Calculated properties

formula & symmetry & case & theory & remark & result & experiment \\
\hline
NbVSi$_2$ & Pmmm, #47 & - & DFT (PBE) & - & density of states within about 0.2 eV of the Fermi level 0.644 states/eV per atom & - \\
Sb₂SSeTe & R3m, #160 & under biaxial strain of +1.5% in the (0001) plane, other dimensions fixed & rVV10 & - & energy relative to the unstrained cell 4.288 meV/atom; mean in-plane stress, positive in tension 1.553 GPa & - \\
NbMoSSe3 & P3m1 & +1% uniaxial strain along [1-100] & DFT (PBE) & - & density of states within about 0.2 eV of the Fermi level 0.454 states/eV per atom & - \\
Cs$_2$CuAlI$_6$ & P4/mmm, #123 & - & PET-OMAD-S (machine-learned potential) & - & volume 35.6 Å³ per atom & - \\
K$_4$CdMn$_3$F$_{12}$ & Cmmm, #65 & - & PBE+U & - & formation energy -2.95 eV per atom & - \\
Ti2Nb2MoN5 & Cm & +3.6% biaxial strain in the (001) plane & DFT (PBEsol) & - & volume 10.3 Å³ per atom & - \\
Sn & Fm-3m & - & GFN1-xTB (tight binding) & - & bulk modulus 187 GPa & Sn (β, I41/amd): bulk modulus = 58.2 GPa (293 K) \\
Pt$_2$RhCu$_9$ & P4/mmm, #123 & - & DFT-LDA & - & density of states within about 0.4 eV of the Fermi level 0.556 states/eV per atom & - \\
SnMoS$_4$ & P3m1, #156 & - & DFT-LDA & doubtful: it includes the strain energy of another functional's geometry & formation energy -0.55 eV per atom & - \\
Sr$_2$InTaO$_6$ & C2/m, #12 & - & r2SCAN meta-GGA & - & computed smallest direct gap 4.622 eV & Sr2InTaO6 (P21/c): band gap = 3.84 eV (powder, diffuse reflectance) \\
Pb2ZrTiO6 & I4mm & +1.6% uniaxial strain along [001] & DFT (PBEsol) & - & energy relative to the unstrained cell 0.609 meV/atom; uniaxial stress, positive in tension 1.069 GPa & - \\
KAgCl$_2$ & Cm, #8 & - & revPBE & doubtful: it includes the strain energy of another functional's geometry & formation energy -1.10 eV per atom & - \\
ZrRu$_2$Nb$_2$N$_5$ & Imm2, #44 & - & DFT (PBE) & - & density 8.583 g/cm³; mean distance to the nearest neighbour 2.161 Å; lattice constant a 3.256 Å; lattice constant b 4.382 Å; lattice constant c 14.89 Å; mean distance from the Ru site to its 6 nearest neighbours 2.169 Å & - \\
ScAl$_5$N$_6$ & R3, #146 & - & DFT (PBEsol) & - & computed smallest direct gap 3.836 eV & - \\
multilayer Ti$_3$C$_2$ MXene & - & at 6 GPa & GFN1-xTB (tight binding) & - & volume 11.9 Å³ per atom & - \\
ordered In$_{0.5}$Al$_{0.5}$N & Pmn2$_1$, #31 & - & PET-OMAD-S+D3(BJ) (machine-learned potential) & - & volume 12.5 Å³ per atom & - \\
In2AlSb3 & I-4m2 & - & DFT-LDA & doubtful: the gap is so narrow that the bands may be inverted & hole mass (harmonic mean over directions) 0.052 m_e & - \\
ordered Mg$_{0.5}$Zn$_{0.5}$O & P3m1, #156 & +1.5% uniaxial strain along [11-20] & rigid-ion Morse (force field) & - & volume 11.9 Å³ per atom & - \\
HfTa$_3$Si$_4$ & Pmma, #51 & at 6 GPa & SCAN & - & computed band gap 0.00 eV & - \\
Ta2W2Se7Te & P1 & +2.4% uniaxial strain along [001] & PBE+D3(BJ) & doubtful: it relaxed to a cell whose proportions differ from the given one's by over 8% & volume 21.3 Å³ per atom & - \\
ordered W$_{0.5}$Mo$_{0.5}$GeSi & Cm, #8 & +2.4% biaxial strain in the (010) plane & r2SCAN meta-GGA & - & longest distance from Si to its first shell of neighbours 2.829 Å; strain normal to the (010) plane -1.142 % & - \\
Mo$_6$Cu$_7$ & R$\bar{3}$m, #166 & +3% biaxial strain in the (0001) plane, other dimensions held & DFT (PBEsol) & - & mean distance to the nearest neighbour 2.497 Å; shortest distance from Mo to its first shell of neighbours 2.378 Å; longest distance from Mo to its first shell of neighbours 3.084 Å & - \\
GaS & - & two-dimensional (2D) nanosheet & rSCAN & - & electron affinity 3.76 eV & - \\
ZnBiS & Pnma, #62 & - & DFT (PBEsol) & - & volume 26.4 Å³ per atom & - \\